DFT results

Formula & Symmetry & System & Method & Remark & Result & lab value \\
\hline
Si2GeSn & R3m & +0.8% biaxial strain in the (0001) plane & r²SCAN-L & doubtful: the gap is so narrow that the bands may be crossed or inverted & calculated direct band gap 0.037 eV & - \\
fergusonite yttrium tantalate & C2/c & - & rev-vdW-DF2 & - & calculated direct band gap 4.119 eV & band gap = 5.0 eV (transmittance) \\
MgTiN$_{2}$ & I4$_{1}$/amd & at the lattice parameters of MgTaN$_{2}$ & r²SCAN+rVV10 & - & calculated direct band gap 0.215 eV & - \\
TlInMo$_{2}$O$_{8}$ & P-3m1 & - & DD-RSH-CAM & - & calculated direct band gap 7.511 eV & - \\
Rb$_{4}$AuBr$_{3}$ & Cmmm & - & r2SCAN & - & calculated direct band gap 3.731 eV & - \\
tin diselenide & R-3m & - & HISS+SOC & - & calculated direct band gap 1.310 eV & SnSe2 (CdI2 type, P-3m1): smallest direct gap = 1.97 eV (single crystal, 77 K, allowed direct transitions, optical absorption edge) \\
MgCd$_{5}$Te$_{6}$ & R3 & - & r²SCAN0 & - & calculated direct band gap 2.768 eV & - \\
Pb$_{2}$CdSnSe$_{4}$ & R3m & under uniaxial strain of +0.8% in the [0001] direction & DD-PBE0 & - & calculated direct band gap 0.518 eV & - \\
ordered In$_{0.25}$Ga$_{0.25}$Al$_{0.5}$N & P-42m & - & LDA & - & calculated direct band gap 2.068 eV & - \\
silicon & P2$_{1}$/m & at 6 GPa & r²SCAN0 & - & calculated direct band gap 1.519 eV & Si (Fd-3m) at ambient pressure: smallest direct gap = 3.48 eV \\
MgPbCdZnTe$_{4}$ & P2/m & at the lattice parameters of MgPbCdSnTe$_{4}$ & r2SCAN & - & calculated direct band gap 0.801 eV & - \\
Ag2HgSiTe4 & Pmn21 & - & LC-ωPBE & - & calculated direct band gap 5.147 eV & - \\
LaBrI$_{2}$ & P2$_{1}$/m & - & vdW-DF-cx & - & calculated direct band gap 2.362 eV & - \\
LaY$_{2}$LuO$_{6}$ & P3m1 & ε$_{biax}$ = -0.5% in the (0001) plane & HSE06 & - & calculated direct band gap 5.838 eV; strain energy E$_{s}$ 0.618 meV atom⁻¹; mean biaxial stress (tension positive) -1.420 GPa & - \\
Ga$_{6}$N$_{5}$P & P31m & at the lattice parameters of Al$_{6}$N$_{5}$P & HSE06 & - & calculated direct band gap 3.010 eV & - \\
YScIn$_{2}$N$_{4}$ & P2/m & ε$_{biax}$ = -1.2% in the (001) plane & r²SCAN0 & - & calculated direct band gap 4.266 eV & - \\
InGaBAs3 & Cm & on the lattice of InGaBP3 & r²SCAN-L & - & calculated direct band gap 0.644 eV & - \\
barium carbide & C2/c & at the lattice parameters of SrC$_{2}$ & HSE06 & - & calculated direct band gap 2.519 eV & - \\
NiAs-type MgSe & P63/mmc & -1.5% biaxial strain in the (0001) plane & AM05 & - & calculated direct band gap 2.388 eV & unstrained MgSe (zinc blende, F-43m): band gap = 4.05 eV (300 K) \\
MgBe$_{2}$N$_{2}$ & P-3m1 & - & PBEsol & - & calculated direct band gap 5.045 eV & - \\
Zn$_{7}$Se$_{4}$S$_{2}$Te & Cm & +1.8% [001]/[010] shear strain & HSE06 & - & calculated direct band gap 1.861 eV; strain energy E$_{s}$ 0.934 meV atom⁻¹; τ 0.725 GPa & - \\
B3 aluminum arsenide & - & under uniaxial strain of +1.5% in the [110] direction & HSE06 & - & calculated direct band gap 2.761 eV & unstrained AlAs (F-43m): smallest direct gap = 3.02 eV (298 K, at zone centre) \\
GaAl$_{2}$N$_{3}$ & I4/mmm & ε$_{biax}$ = -2.4% in the (001) plane & PBEsol+D3(BJ) & - & calculated direct band gap 3.658 eV & GaAl2N3 (alloy, P63mc): band gap = 4.87 eV (film, optical transmittance and reflectance) \\
Na$_{2}$HgSiS$_{4}$ & I-42m & at the lattice parameters of Na$_{2}$HgSiSe$_{4}$ & PBEsol & - & calculated direct band gap 1.194 eV & - \\
ordered Mg$_{0.5}$Cd$_{0.5}$O & R-3m & ε$_{biax}$ = +1% in the (0001) plane & rev-vdW-DF2 & - & calculated direct band gap 1.798 eV & - \\
ordered Ta$_{0.5}$Nb$_{0.5}$CoSi & P-4m2 & - & HSE06 & doubtful: the step to a band edge, which was taken from another method's bands, may not hold here & calculated direct band gap 2.025 eV & - \\
nickel diarsenide & C2/c & at the lattice parameters of PdAs$_{2}$ & LAK & - & calculated direct band gap 0.391 eV & unstrained NiAs2 (β, rammelsbergite, marcasite type, Pnnm): band gap = 0.05 eV (ceramic, thermal gap, approximate, from data at 400-500 K, resistivity vs temperature) \\
CaAgSeCl & R-3m & - & r²SCAN-L & - & calculated direct band gap 1.893 eV & - \\
LiCdPTe4 & I-4 & -2.4% uniaxial strain along [110], other dimensions held & r2SCAN & - & calculated direct band gap 1.305 eV & - \\
MgCd4Te5 & R3m & +1.5% uniaxial strain along [1-100] & HSE06 & - & calculated direct band gap 1.662 eV; strain energy E$_{s}$ 1.004 meV atom⁻¹; uniaxial stress σ (positive in tension) 0.619 GPa & - \\
ordered In$_{0.5}$Ga$_{0.5}$S$_{0.5}$Se$_{0.5}$ & Cm & ε$_{biax}$ = -2.25% in the (001) plane & MN15 & - & calculated direct band gap 3.866 eV & - \\
H5NI2 & Imm2 & - & rVV10 & - & calculated direct band gap 3.387 eV & - \\